rocksalt EuS; r2SCANh; magnetic moment: 3.50 μB per atom [expt.: saturation moment per atom = 3.48 μB (NaCl type)]
pseudobrookite Ti2MgO5; HSE06+D3; G_iso: 83.3 GPa; E (polycrystalline average): 218 GPa; polycrystalline Poisson's ratio ν: 0.309; elastic tensor component C11: 358 GPa; elastic tensor component C12: 170 GPa; elastic tensor component C13: 120 GPa [expt.: Young's modulus = 250 GPa (298 K)]
FeB-type ThSi; BEEF-vdW, with its ensemble's spread; ΔE_f: -0.69 eV/atom [expt.: formation enthalpy = -30.6 kcal/mol (298 K)]
rhombohedral BiI3; BLYP (remark: it relaxed far from the starting structure); calculated smallest direct band-gap energy E_g,dir: 2.48 eV [expt.: smallest direct gap = 1.96 eV (single crystal, spectroscopic ellipsometry)]
B2 FeTi; r2SCAN+D3; G_iso: 121 GPa; E (polycrystalline average): 305 GPa; polycrystalline Poisson's ratio ν: 0.262; elastic tensor component C11: 439 GPa; elastic tensor component C12: 101 GPa; elastic tensor component C13: 101 GPa [expt.: C11 = 310 GPa (B2 (CsCl type), ultrasonic resonance and velocity), C12 = 86 GPa (B2 (CsCl type), ultrasonic resonance and velocity)]
zincblende CdTe; r2SCAN+rVV10; NAC-corrected ω_max at Γ: 166 1/cm; zone-center LO phonon frequency: 166 1/cm [expt.: zone-centre LO phonon = 21.1 meV, or 170 cm⁻¹ (bulk, approximate)]
1T-TiS2; DFT-HSE06; calculated band gap E_g: 0.72 eV [expt.: optical gap = 0.7 eV (C6, 298 K, Ti1+xS2, x near 0)]
RhAs3 (Im-3); DFT-PBE; elastic tensor component C33: 221 GPa; elastic tensor component C44: 69.5 GPa; elastic tensor component C66: 69.5 GPa
C-type Lu2O3; PBE0; G_iso: 75.2 GPa; E (polycrystalline average): 195 GPa; polycrystalline Poisson's ratio ν: 0.297; elastic tensor component C11: 245 GPa; elastic tensor component C12: 117 GPa; elastic tensor component C13: 117 GPa [expt.: shear modulus = 69.31 GPa (Mn2O3 type, polycrystal, 293 K, 96% dense, resonance), Young's modulus = 204 GPa (powder, sonic resonance), Poisson's ratio = 0.287 (polycrystal, 95.7% dense, 293 K, sonic resonance)]
rocksalt YbS; BLYP (remark: without LO-TO splitting); maximum zone-center phonon frequency (no LO-TO splitting): 184 1/cm [expt.: zone-centre TO phonon = 199 cm⁻¹ (IR)]
Cu3PS4 (Pmn21), on the r2SCAN structure; HSE06 with spin-orbit coupling; calculated band gap E_g: 2.24 eV
BiVO8Se2 (P21/c); r2SCANh; unit-cell parameter a: 6.818 Å; unit-cell parameter b: 7.115 Å; c-axis lattice parameter: 27.277 Å; ∠(a, c): 90.18 °
KGaSnSe4 (I222); rVV10; unit-cell parameter a: 6.554 Å; unit-cell parameter b: 8.179 Å; c-axis lattice parameter: 8.175 Å
calcium copper oxide Ca2CuO3 (Immm); revTPSS (remark: in its own antiferromagnetic order); magnetic moment: 0.00 μB per atom
pyrite-type OsS2 (Pa-3), on the r2SCAN structure; DD-r2SCANH; calculated smallest direct band-gap energy E_g,dir: 0.87 eV
PbBrF (P4/nmm); OFR2; ΔE_f: -1.70 eV/atom
CdI2-type CoBr2; r2SCAN, Reuss's bound, as under hydrostatic pressure; incompressibility: 16 GPa [expt.: bulk modulus = 24.9 GPa]
barium neodymium titanium oxide BaNd2Ti3O10 (P21/m); PBE0 (remark: it relaxed far from the starting structure); ΔE_f: -3.41 eV/atom
celestite (SrSO4); r2SCAN+D3; G_iso: 21.6 GPa; E (polycrystalline average): 58.9 GPa; polycrystalline Poisson's ratio ν: 0.361; elastic tensor component C11: 117 GPa; elastic tensor component C12: 52.9 GPa; elastic tensor component C13: 50.8 GPa [expt.: shear modulus = 21.5 GPa (celestite, single crystal, 298 K, isotropic aggregate value), Poisson's ratio = 0.38 (celestite)]
barium samarium zinc oxide BaSm2ZnO5 (Pnma); revPBE; unit-cell parameter a: 12.738 Å; unit-cell parameter b: 5.887 Å; c-axis lattice parameter: 7.340 Å [expt.: a = 7.204, b = 12.588, c = 5.812 Å (orthorhombic green phase (BaY2CuO5 type), (Pbnm setting, x-ray powder Rietveld refinement, on the paper's own axes)]
α-KHF2; HSE06+D3 (remark: the highest polar mode's); TO phonon frequency at Γ: 1418 1/cm
ScF3 (Pm-3m); r2SCAN+rVV10; atomic volume: 16.3 Å³/atom [expt.: volume = 16.15 Å³/atom (300 K, diffraction)]
rocksalt HfN; HSEsol; atomic volume: 11.3 Å³/atom [expt.: volume = 11.53 Å³/atom (diffraction)]
Ta2NiS5 (Cmcm), on the r2SCAN+rVV10 structure; DFT-HSE06; calculated band gap E_g: 0.43 eV [expt.: band gap = 0.3 eV (single crystal, 15 K, electronic Raman scattering)]
cubic Y2O3 (Ia-3); r2SCAN+rVV10; unit-cell parameter a: 10.584 Å [expt.: a = 10.604 Å (bixbyite)]
Fe2P (P-62m); revPBE; atomic volume: 11.3 Å³/atom [expt.: volume = 11.46 Å³/atom (diffraction)]
SmNaP2S6 (P21/c); vdW-DF-cx; atomic volume: 21.5 Å³/atom [expt.: volume = 21.80 Å³/atom (diffraction)]
scandium chromium oxide Sc3CrO6 (R-3); B3LYP; NAC-corrected ω_max at Γ: 733 1/cm
dysprosium arsenide DyAs (Fm-3m); MS2; unit-cell parameter a: 5.756 Å [expt.: a = 5.794 Å (NaCl type)]
KF (Fm-3m); DFT-HSE06; calculated smallest direct band-gap energy E_g,dir: 8.09 eV [expt.: band gap = 10.8 eV (rock salt, mostly low-temperature values)]
sodium magnesium fluoride NaMgF3 (Pnma); r2SCAN0; calculated smallest direct band-gap energy E_g,dir: 10.87 eV
cryolite (AlNa3F6); DFT-PBE (remark: of the electrons alone, at long wavelengths); refractive index n: 1.37; birefringence δ: 0.00159 [expt.: refractive index = 1.34 (cryolite, at 589 nm, single value), size of the birefringence = 0.001 (cryolite, single crystal, at 589 nm)]